Simulation summary

r²SCAN+rVV10 predicts that SnGe2Sb2S6 (R3m) (remark: doubtful: the reference from which the result counts may be unsound) has a formation energy per atom of -0.3 eV atom⁻¹.

HSE06 hybrid DFT gives a two-dimensional structure of zinc bismuth telluride (ZnBi2Te4) (same cell size and shape as MnBi2Te4) a calculated band gap of 1.0 eV.

In experiments on Mg2Pb (Fm-3m) at ambient pressure, the volume is 26.38 Å³/atom (293 K, diffraction). r2SCAN meta-GGA predicts that antifluorite magnesium plumbide (at p = 4 GPa) has a V/N of 24 Å^3/atom.

DFT (PBE) gives ruthenium cobalt nickel silicide (RuCoNi2Si8) (Cm) (under uniaxial strain of +3% in the [100] direction, other dimensions fixed) a DOS within ~0.4 eV of EF of 0.288 states/eV per atom.

When CdTe (F-43m) is measured, the formation enthalpy is -22.1 kcal/mol (zincblende). r²SCAN+D4 predicts that sphalerite-type cadmium telluride (remark: doubtful: it includes the strain energy of another functional's geometry) has a formation energy per atom of -0.5 eV atom⁻¹.

GLLB-SC predicts that lithium bismuth niobium oxide (Li2BiNbO6) (R3) (uniaxial strain ε = +1.5% along [0001]) has a calculated minimum direct band gap of 3.279 eV.

r2SCAN meta-GGA predicts that a two-dimensional structure of germanium selenide (-2% in-plane uniaxial strain perpendicular to the shortest lattice vector) has a calculated band gap of 0.9 eV.

PET-OMAD-S (machine-learned potential) gives SbAlP2 (R3m) a frequency of the lowest Γ-point optical mode (negative values denote imaginary frequencies) of 65.60 cm-1.

DFT (PBEsol) gives magnesium scandium tin oxide (MgSc2SnO6) (Imm2) a formation energy per atom of -2.8 eV atom⁻¹.

DFT-LDA predicts that ordered InCl0.5Br0.5 (P4/mmm) (remark: doubtful) has an electron effective mass of 0.11 m_0.

CHGNet 0.3.0 (machine-learned potential) gives barium bismuth tantalum oxide (Ba2BiTaO6) (P4/mmm) (at p = 16 GPa) a V/N of 15 Å^3/atom.

GW (G₀W₀@PBE) predicts that indium(I) chloride (Cmcm) has a calculated band gap of 2.2 eV.